* InAl3P2As2 [Pm, no. 6]: DFT (PBE) (remark: doubtful) ε_s 12
* SrCaTa2O6 [I-42m, no. 121]: MACE-MPA-0 (machine-learned potential) (remark: without LO-TO splitting) highest Γ-point phonon frequency 676 cm-1
* LaFe4Sb12 [Im-3, no. 204], (111) in-plane biaxial strain of +2.25%: TPSS computed VBM–CBM gap 0.0 eV [lab value: unstrained LaFe4Sb12 (Im-3): band gap = 0 eV (a metal, no gap)]
* CoAg2Cu [P2/m, no. 10]: MACE-MPA-0 (machine-learned potential) cell volume per atom 15 Å^3/atom